Simulation summary

AM05 predicts that Li2SrTa2S7 (I4/mmm) (remark: doubtful: the average over energy may be far from the value at the Fermi level itself, and can even change the other way) has an electronic density of states near the Fermi level (within about 0.4 eV) of 0.179 states/eV per atom.

PET-MAD-S 1.6 (machine-learned potential) predicts that ZnHfP2 (#160) (at 4 gigapascals) has a softest optical mode frequency at q = 0 (negative if unstable) of 42.42 cm-1.

r2SCAN+rVV10 gives LaLuO3 (#12) (+2% uniaxial deformation along [100], cell otherwise fixed) a calculated E_gap of 4.2 eV. Measurements on LaLuO3 (Pnma) find an optical gap of 5.6 eV (at an unstated temperature, on a single crystal).

PBE gives SrAuAs (#194) ((10-10) biaxial strain, ε = -1.5%) a strain-induced change in total energy of 3.904 meV atom⁻¹ and an average in-plane stress (tensile positive) of -1.633 GPa.

PBEsol gives Y2InGaO6 (#187) a cell length a of 3.590 Å, a cell length c of 11.81 Å, a theoretical density of 5.776 g/cm³ and an average distance from each atom to its closest neighbor of 2.059 Å.

PET-OMat-S (machine-learned potential) predicts that Cd2SeTe (P3m1) (+3% biaxial strain in the (0001) plane, other dimensions held) has a strain-induced change in total energy of 15.27 meV atom⁻¹ and an average in-plane stress (tensile positive) of 2.321 GPa.

PBE gives β′-AgZn an average volume per atom of 16 Å³/atom. In experiments on it, the volume is 15.72 Å³/atom (diffraction).

LDA predicts that Cr2PCl (#160) (fixed Mg2PCl cell) (remark: doubtful: it relaxed to a cell whose proportions differ from the given one's by over 8%) has a calculated E_gap of 0.0 eV.

PBE gives MnGeO4 (#65) ((001) biaxial strain, ε = -1%) a hole conductivity effective mass (directional harmonic mean) of 1.643 mₑ, a maximum site-projected spin moment of 2.620 μB, a strain-induced change in total energy of 2.526 meV atom⁻¹ and an average in-plane stress (tensile positive) of -3.840 GPa.

PBEsol predicts that B2 RbCl ((111) biaxial strain, ε = +3%) has an average volume per atom of 30 Å³/atom. Measurements on unstrained RbCl (Fm-3m) find a volume of 35.60 Å³/atom (diffraction).

MACE-MPA-0 (machine-learned potential) predicts that YIn3N4 (#65) ((100) biaxial strain, ε = -1.5%) has an average volume per atom of 13 Å³/atom.

PBEsol+D3(BJ) gives Al2SeS (#187) ((0001) biaxial strain, ε = +4.5%) (remark: doubtful) a m_e* of 0.59 mₑ.

BLYP gives YF3 (#221) (remark: doubtful) a hole conductivity effective mass (directional harmonic mean) of 4.375 mₑ.

PBEsol gives SbGaS3 (#161) (at 0.5 gigapascals) a cell length a of 6.628 Å, a cell length c of 16.86 Å, a theoretical density of 4.470 g/cm³ and an average distance from each atom to its closest neighbor of 2.416 Å.

PBEsol predicts that TiTaWVC2 (#6) has an electronic density of states near the Fermi level (within about 0.4 eV) of 0.485 states/eV per atom.

PBE predicts that Ag3ClBr2 (P-3m1) has a calculated E_gap of 0.7 eV.

optB88-vdW predicts that In3PAsSb (#8) ((001) biaxial strain, ε = +0.75%) has a strain-induced change in total energy of 0.818 meV atom⁻¹ and an average in-plane stress (tensile positive) of 0.560 GPa.

rev-vdW-DF2 predicts that cubic Laves phase MgZn2 has an average volume per atom of 16 Å³/atom. Measurements on MgZn2 (P63/mmc) find a volume of 16.23 Å³/atom (diffraction).

LDA predicts that zinc-blende CdTe (F-43m) (-0.75% biaxial strain in the (001) plane) has a softest optical mode frequency at q = 0 (negative if unstable) of 152.0 cm-1.

MACE-MPA-0 (machine-learned potential) gives SnGeSi10 (#8) ((010) biaxial strain, ε = -1.2%) an average volume per atom of 21 Å³/atom.

vdW-DF-C09 gives Mo2Ru3 (#164) an electronic density of states near the Fermi level (within about 0.2 eV) of 1.002 states/eV per atom.

PBE predicts that Co2B (#140) ((001) biaxial strain, ε = -1.5%) has a perpendicular strain ε_⊥ along the (001) normal of 1.681 %.

PBEsol predicts that LiSbTa2N4 (#119) has an average volume per atom of 11 Å³/atom.

rev-vdW-DF2 predicts that GeSi3C4 (#25) ((001) biaxial strain, ε = -1%) has an average volume per atom of 11 Å³/atom.

PBEsol gives W3GeSi5 (#8) ((001) biaxial strain, ε = +1.2%) an electronic density of states near the Fermi level (within about 0.2 eV) of 0.123 states/eV per atom, a strain-induced change in total energy of 6.086 meV atom⁻¹ and an average in-plane stress (tensile positive) of 5.930 GPa.

PBEsol gives AlBN2 (R3m) (+0.5% uniaxial strain along [0001]) (remark: without LO-TO splitting) a highest-frequency Γ mode without LO–TO splitting of 1012 cm-1.

MS2 gives Ta3Nb5 (#47) a heat of formation of 0.0 eV per atom.

LDA gives BeZnS2 (R3m) a m_e* of 0.40 mₑ.

optB88-vdW gives TiAlAs (#43) ((001) biaxial strain, ε = +2.4%) an electronic density of states near the Fermi level (within about 0.2 eV) of 0.375 states/eV per atom, a strain-induced change in total energy of 15.94 meV atom⁻¹ and an average in-plane stress (tensile positive) of 6.397 GPa.

RPBE predicts that Na6AsPO8 (#195) (at 2.5 gigapascals) (remark: doubtful) has a hole conductivity effective mass (directional harmonic mean) of 4.575 mₑ.

r2SCAN+rVV10 gives HfZrS2Se2 (P-3m1) an average volume per atom of 24 Å³/atom.

PBE+D3(BJ) gives PbZnO2 (#129) a softest optical mode frequency at q = 0 (negative if unstable) of 31.42 cm-1.